Simulation summary

PBEsol gives wurtzite Si$_{0.5}$Ge$_{0.5}$ (P6$_3$mc) (under biaxial strain of -1.2% in the (11$\bar{2}$0) plane) an average volume per atom of 21 A^3/atom.
PET-OMAD-S+D3(BJ) (machine-learned potential) predicts that tetragonal PbHfBa$_2$O$_6$ (P4/mmm) ([001] axis strained uniaxially by -2.4%) has an average volume per atom of 15 A^3/atom.
MACE-MPA-0 (machine-learned potential) predicts that monoclinic ZrHf$_3$C$_2$N$_2$ (Pm) ([001] axis strained uniaxially by +0.5%) has an average volume per atom of 12 A^3/atom.
PET-OMat-S (machine-learned potential) predicts that ZnInGaTe4 (C2) has an average volume per atom of 33 A^3/atom.
PBE predicts that B1 ScSe ([111] axis strained uniaxially by +2.4%) has an average volume per atom of 21 A^3/atom. Measurements on unstrained ScSe (Fm-3m) find a volume of 20.09 Å³/atom (diffraction).
PBE gives orthorhombic Ni$_5$PdFeMn (Amm2) ([010] axis strained uniaxially by -2.4%) an average volume per atom of 12 A^3/atom.
LDA gives trigonal Ga$_3$NPAs (P3m1) an average volume per atom of 17 A^3/atom.
PET-OMat-S (machine-learned potential) predicts that monoclinic NiPt$_3$Ge$_2$Si$_2$ (Pm) (under biaxial strain of +2% in the (100) plane) has an average volume per atom of 16 A^3/atom.
r2SCAN predicts that BeY2P2S (P-6m2) has an average volume per atom of 25 A^3/atom.
r²SCAN+D3(BJ) predicts that HfTiSe4 (P-3m1) has an average volume per atom of 23 A^3/atom.
PET-OMat-S (machine-learned potential) gives orthorhombic Mo$_6$BC$_3$ (Amm2) an average volume per atom of 11 A^3/atom.
PBEsol predicts that β-Ga2O3 (C2/m) (+0.75% biaxial strain in the (010) plane) has an average volume per atom of 11 A^3/atom. Experiment gives unstrained Ga2O3 (C2/m) a volume of 10.44 Å³/atom (273 K, diffraction).
PBEsol predicts that monoclinic Cu$_4$CdMgSi$_2$Se$_8$ (Pm) (under biaxial strain of +1% in the (001) plane) has an average volume per atom of 22 A^3/atom.
MACE-MPA-0 (machine-learned potential) gives HfTa2C3 (I4/mmm) (+1.6% uniaxial strain along [100]) an average volume per atom of 12 A^3/atom.
PBE predicts that Ga5AlAs6 (R3) (+1.2% biaxial strain in the (0001) plane) has an average volume per atom of 24 A^3/atom.
optB88-vdW gives hexagonal GaS (P$\bar{6}$m2) an average volume per atom of 22 A^3/atom. As measured, GaS (P63/mmc) has a volume of 21.57 Å³/atom (diffraction).